Rh15B16IO48 (space group P-1, triclinic) | B3LYP | calculated bandgap energy 2.16 eV
TlCuMg23Cd7S32 (space group Cm) | r²SCANh | calculated bandgap energy 1.77 eV
Ag3TaSe4 (space group P-43m) | HSE06 | calculated bandgap energy 2.50 eV
BeGeAs2 (space group Pca21, orthorhombic) | G0W0 with spin-orbit coupling | calculated bandgap energy 1.37 eV
SnSi9 (space group I-4m2) | HSE06 | calculated bandgap energy 0.79 eV
As6S5 (space group P1, triclinic) | HSE06 | calculated bandgap energy 1.90 eV
ZnIn2TiO6 (space group Pmmn, orthorhombic) | r2SCAN | calculated bandgap energy 2.57 eV
WSeS (space group Pnma), start: r²SCAN | GW (G0W0 from r²SCAN) | calculated bandgap energy 1.78 eV; vs measured: WSeS (P3m1): optical gap = 1.89 eV (film, 1 layer, 4 K, reflectance contrast and photoluminescence)